DFT results

PET-OMat-S (machine-learned potential) predicts that monoclinic Ti3W3C5 (Cm, No. 8) has a volume per atom of 11.1 Å³/atom.
rVV10 gives orthorhombic boron monophosphide (BP) (Fmm2, No. 42) a volume per atom of 16.9 Å³/atom. Measurements on BP (F-43m) find a volume of 11.77 Å³/atom (diffraction).
PET-OMat-S (machine-learned potential) predicts that tetragonal dimanganese antimonide (P4/nmm, No. 129) has a volume per atom of 16.8 Å³/atom. As measured, Mn2Sb (P4/nmm) has a volume of 18.17 Å³/atom (diffraction).
PBE+D3(BJ) gives CdI2-type platinum(IV) selenide (biaxially strained by -1% in the (0001) plane) a volume per atom of 19.7 Å³/atom. Experimentally, unstrained PtSe2 (P-3m1) has a volume of 20.18 Å³/atom (diffraction).
GGA-PBE predicts that pyrochlore bismuth pyrostannate (Fd-3m, No. 227) has a volume per atom of 14.1 Å³/atom.
CHGNet 0.3.0 (machine-learned potential) predicts that orthorhombic WRuIr2 (Pmm2, No. 25) (+1% axial strain in the [001] direction) has a volume per atom of 14.7 Å³/atom.
WC predicts that rhombohedral PbSiS3 (R3c, No. 161) (-2% axial strain in the [0001] direction) has a volume per atom of 26.3 Å³/atom.
MACE-MPA-0 (machine-learned potential) predicts that tetragonal CoNiAl2 (P4/mmm, No. 123) (at 12 GPa) has a volume per atom of 11.1 Å³/atom.
r2SCAN+rVV10 gives trigonal Se (P3221) (-0.5% biaxial strain in the (0001) plane) a volume per atom of 26.6 Å³/atom. When unstrained Se (P3121) is measured, the volume is 27.26 Å³/atom (diffraction).
PET-OMAD-S (machine-learned potential) predicts that orthorhombic TiNb2CN2 (Imm2, No. 44) (+1.5% axial strain in the [001] direction) has a volume per atom of 10.4 Å³/atom.
r²SCAN predicts that NbW (Pm-3m) has a volume per atom of 16.8 Å³/atom.
SevenNet-l3i5+D3(BJ) (machine-learned potential) gives rhombohedral ordered In0.5Ga0.5Se (R3m, No. 160) (+3.6% axial strain in the [11-20] direction) a volume per atom of 27.2 Å³/atom.